Formula & Symmetry & System & measured & Functional & Remark & Work function [eV] \\
\hline
HfTe$_{2}$ & P$\bar{3}$m1, #164 & free-standing 2D crystal, 3 layers & - & PBE+D3(BJ) & - & 4.76 \\
W$_{2}$Mo & - & (001)-oriented film, about 14 Å thick, with Nb for the outermost W & - & PBE & - & 3.90 \\
PbSi$_{2}$Ge$_{3}$ & Imm2, #44 & (010) face, 6.1 Å film & - & PBEsol & - & 4.80 \\
TiNbO4 & I-4m2 & (100) surface, 7.8 Å film & - & PBE+U & - & 3.69 \\
TiGeSi & F222, #22 & (110) face, 6.3 Å film & - & PBEsol & - & 4.67 \\
O3-NaRhO$_{2}$ & - & (11$\bar{2}$0) face, 7.8 Å film & - & PBEsol & - & 3.65 \\
FeCoNi & Imm2, #44 & (100) face, 3.6 Å film & - & LDA & - & 4.75 \\
WGe$_{2}$ & I4/mmm, #139 & (110) face, 7.0 Å film & - & RPBE & - & 4.07 \\
CsCl-type LiAg & - & (110) face, 11.1 Å film & - & r2SCAN & - & 3.43 \\
Mg$_{2}$Ag & I4/mmm, #139 & (001) face, 20.2 Å film & - & PBE+D2 & - & 3.27 \\
MgTiB4 & P6/mmm & (11-20) surface, 4.5 Å film & - & LDA & - & 4.77 \\
C54 TiSi$_{2}$ & Fddd, #70 & (100) face, 6.0 Å film & TiSi2 (Fddd): work function 3.95 eV & r2SCAN & - & 4.02 \\
WPtPd & Imm2, #44 & (100) face, 4.1 Å film & - & rev-vdW-DF2 & - & 5.12 \\
TiNbC$_{2}$ & R$\bar{3}$m, #166 & (10$\bar{1}$0) face, 4.5 Å film & - & PBE & - & 4.15 \\
WMoGe$_{2}$Si$_{2}$ & C2/m, #12 & (100) face, 16.0 Å film & - & r2SCAN & - & 4.56 \\
ordered Hf$_{0.25}$Ti$_{0.75}$ & - & (0001)-oriented film, about 9 Å thick, with In for the outermost Hf & - & PBEsol & - & 4.39 \\
1T-PdTe$_{2}$ & - & (10$\bar{1}$0) face, 17.7 Å film & - & WC & - & 4.72 \\
C & R$\bar{3}$m, #166 & free-standing 2D crystal, 3 layers & C (graphene, P63/mmc): work function 4.6 eV (monolayer) & optB88-vdW & doubtful & 4.40 \\
orthorhombic PtSi & Pnma, #62 & (001) face, 12.0 Å film & PtSi (Pnma): work function 5.4 eV (300 K) & PBE & - & 4.71 \\
ordered CuTe$_{0.5}$Se$_{0.5}$ & P$\bar{6}$m2, #187 & (11$\bar{2}$0) face, 4.1 Å film & - & PBE & - & 5.00 \\
ZnTi$_{4}$As$_{4}$Se & I4/mmm, #139 & (001) face, 5.1 Å film & - & rev-vdW-DF2 & - & 4.27 \\
anti-NiAs-type NbN & - & (10$\bar{1}$0) face, 7.7 Å film & NbN (phase not stated): work function 3.92 eV & PBEsol & - & 3.67 \\
C40 CrSi$_{2}$ & - & (0001) face, 10.6 Å film & CrSi2 (P6222): work function 3.78 eV & r2SCAN & doubtful & 4.23 \\
AuCdSn2 & - & (10-10) film, about 12 Å thick (on the ordered crystal's own axes), with Si for the outermost Sn & - & PBEsol & - & 4.48 \\